TaCrSiC3 in P3m1 / r²SCAN (remark: without LO-TO splitting) / maximum zone-center phonon frequency (no LO-TO splitting) 732 cm^-1
ordered Cs₀.₅Rb₀.₅NaS in P4mm, no. 99 / PET-MAD-S 1.6 (machine-learned potential) (remark: without LO-TO splitting) / maximum zone-center phonon frequency (no LO-TO splitting) 227 cm^-1
GaZr₄C₂P in P6̄m2, no. 187 / PET-OMAD-S (machine-learned potential) (remark: without LO-TO splitting) / maximum zone-center phonon frequency (no LO-TO splitting) 542 cm^-1
Ga₃Pb₃Ge₂SbO₁₄ in P321, no. 150 / MACE-MPA-0 (machine-learned potential) (remark: without LO-TO splitting) / maximum zone-center phonon frequency (no LO-TO splitting) 751 cm^-1
SnNi₆Ta in P4/mmm, no. 123, +2% (110) biaxial strain / GGA-PBEsol (remark: without LO-TO splitting) / maximum zone-center phonon frequency (no LO-TO splitting) 254 cm^-1
CuBiOTe in P4/nmm, -1.5% uniaxial strain along [100] / PET-MAD-S 1.6 (machine-learned potential) (remark: without LO-TO splitting) / maximum zone-center phonon frequency (no LO-TO splitting) 390 cm^-1
Ag₄Nb in I4/m, no. 87, -1% (001) biaxial strain / GGA-PBEsol (remark: without LO-TO splitting) / maximum zone-center phonon frequency (no LO-TO splitting) 190 cm^-1
Cs2SrI3Cl in Immm, on the lattice of Cs2CaI3Cl / r2SCAN+D4 (remark: without LO-TO splitting) / maximum zone-center phonon frequency (no LO-TO splitting) 328 cm^-1
IrPtSi in F-43m / BLYP (remark: without LO-TO splitting) / maximum zone-center phonon frequency (no LO-TO splitting) 322 cm^-1
CrB₄ (chromium tetraboride) in Immm, no. 71 / GGA-PBEsol (remark: without LO-TO splitting) / maximum zone-center phonon frequency (no LO-TO splitting) 962 cm^-1
PtRu₃Sc₂ in R3̄m, no. 166 / r²SCAN (remark: without LO-TO splitting) / maximum zone-center phonon frequency (no LO-TO splitting) 296 cm^-1
hexagonal diamond elemental silicon in P6₃/mmc, no. 194, sheared by +1.5% between the [11̄00] and [0001] axes / HSE (remark: without LO-TO splitting) / maximum zone-center phonon frequency (no LO-TO splitting) 523 cm^-1; vs experiment: unstrained Si (4-layer polytype, P63/mmc): highest zone-centre phonon = 516 cm⁻¹ (powder, Raman at room temperature)